Simulation summary

When interstitial Al in Mn4Ni15Ga (P4/mmm) is calculated with r2SCAN meta-GGA (remark: with the framework broken), the single-atom aluminum binding energy in the host is -2.06 eV.

We ran r2SCAN+rVV10 on BiSb3Te6 (R3m) and found that its G is 20 GPa and its tensile modulus is 49 GPa. Experiment gives BiSb3Te6 (alloy, R-3m) a shear modulus of 20 GPa (ultrasonic pulse-echo). Experiment gives Bi0.5Sb1.5Te3 (alloy, R-3m) a Young's modulus of 40.1 GPa (polycrystal, mechanically alloyed, spark plasma sintered, nanoindentation).

When Ba₂SrI₆ (P-62m, No. 189) is calculated with r2SCAN+rVV10, the enthalpy of formation is -2.05 eV per atom.

We ran r2SCAN, with faces that a learned potential relaxed and DFT didn't on Sr3Ru2O7 (I4/mmm) and found that its formation energy of a 5 nm nanoparticle from MLIP-relaxed slabs (no DFT relaxation) is -2.099 eV per atom.

When Ta₄Nb₇O₂₄(PO₄)F₄ (Cmm2, No. 35) is calculated with HSE06 hybrid DFT, the calculated energy band gap is 3.37 eV.

We ran r2SCAN meta-GGA on La₃Mo₁₄O₃₀ (P-1, No. 2) and found that its bulk elastic modulus is 212 GPa.

When Ba₃Ir₄In₄ (I-43m, No. 217) is calculated with r2SCAN meta-GGA, the G is 34 GPa and the tensile modulus is 90 GPa.

We ran r2SCAN meta-GGA on CdAlBiTe (Pmn21) and found that its calculated direct band gap is 0.49 eV.

We ran r2SCAN+U on Sr₅La₅CuNi₄O₂₀ (P1, No. 1) (remark: the magnetic order is undecided) and found that its largest atom-resolved magnetic moment is 1.29 Bohr magnetons, its magnetisation μ0M is 0.05 T and its magnitude of the spin polarisation of the Fermi-level density of states is 100 %.

We ran r2SCAN+rVV10 on Li₂In₂SiSe₆ (Cc, No. 9) and found that its average volume per atom is 25.2 Å3/atom. In experiments on it, the volume is 25.07 Å³/atom (296 K, diffraction).

When Sc₃S (Cmcm, No. 63) is calculated with r2SCAN meta-GGA, the bulk elastic modulus is 75 GPa.

When Naᵢ in beta-SiC is calculated with a hydrogen-like model (on r2SCAN's band mass) (remark: a hydrogen-like estimate), the EC − ED is 0.04 eV and the min(ET − EV, EC − ET) for the deepest defect level is 0.04 eV.

When ZrSn2O6 (P-31m) is calculated with HSE06 with spin-orbit coupling where it matters, over all directions, the CBM effective mass is 0.40 mₑ.

When the (010) surface of Ir₄Al₁₃ (C2/m, No. 12) is calculated with r2SCAN meta-GGA, the workfunction is 4.30 eV.

We ran r2SCAN meta-GGA on the (100) surface of SiCCl3F3 (P21/c) and found that its ionization potential is 8.01 eV.

When Hg₂CdZnS₄ (I-42m, No. 121) is calculated with r2SCAN with spin-orbit coupling, the proportion of Rashba-type spin texture at the CB edge calculated with r²SCAN is 0.00 %, the fraction of the CBM spin texture along a single axis (r2SCAN) is 50 %, the overall uniaxial spin fraction at the conduction band minimum in r²SCAN is 50 % and the ΔE_valley (VBM, r2SCAN) is 0.000 meV.

We ran r2SCAN+rVV10 on Sc₆GeTe₅ (C2/m, No. 12) and found that its net magnetic moment μ is 0.00 μB per atom.

We ran r2SCAN meta-GGA on trigonal Cs3Sb2Br9 (P-3m1) and found that its mass density is 4.18 g/cm^3, its formation energy ΔEcp relative to the most competing phases is -32 meV atom⁻¹ and its cohesive energy (E_coh) is 2.72 eV per atom.

We ran the study of a defect in HSE06 (with r2SCAN's lattice and size correction) on Tc on Nb's site in fergusonite YNbO4 (C2/c) and found that its donor ionisation energy EC − ED calculated with HSE06 is 2.88 eV, its EA − E_VBM of the defect (HSE06) is 3.52 eV and its distance of the deepest charge transition level from the closer band edge, calculated with HSE06 is 2.44 eV.

We ran r2SCAN meta-GGA on the (10-1) surface of Fe₇Al₁₂ (P-1, No. 2) and found that its surface energy σ is 1.74 J/m^2.

When P_S in HgCd₂S₃ (Cc, No. 9) is calculated with the study of a defect (r2SCAN+rVV10, along one configuration coordinate), the room-temperature linewidth of the acceptor emission band is 0.22 eV.

We ran r2SCAN meta-GGA on La₃Pd₄Si₄ (Immm, No. 71) and found that its specific surface energy of the easiest face in its most favourable termination is 1.08 J/m^2.

When the (10-10) surface of LuCo₃CuB (P6/mmm, No. 191) (slab: large) is calculated with r2SCAN meta-GGA, the energy of sulfur adsorption with the regularized-restored SCAN (r²SCAN) functional is -3.65 eV.

We ran RPBE on the (010) surface of Ca3Pt4Al7 (Immm) and found that its RPBE-calculated nitrogen adsorption energy ΔE_N* is -1.33 eV.